When MgCd2Ag3 [P-3m1] is calculated with GGA-PBE, the volume is 19.1 Å³ per atom.
As measured, HfO2 (P21/c) has a volume of 11.53 Å³/atom (diffraction). When rutile hafnium oxide [P4_2/mnm] is calculated with CHGNet 0.3.0 (machine-learned potential), the volume is 12.7 Å³ per atom.
We ran BLYP+D3(BJ)+SOC on ordered CdTe0.5Se0.5 [P-4m2] and found that its volume is 31.5 Å³ per atom.
When MgCd2In2SiO8 [Cm] is calculated with GGA-PBE, the volume is 13.1 Å³ per atom.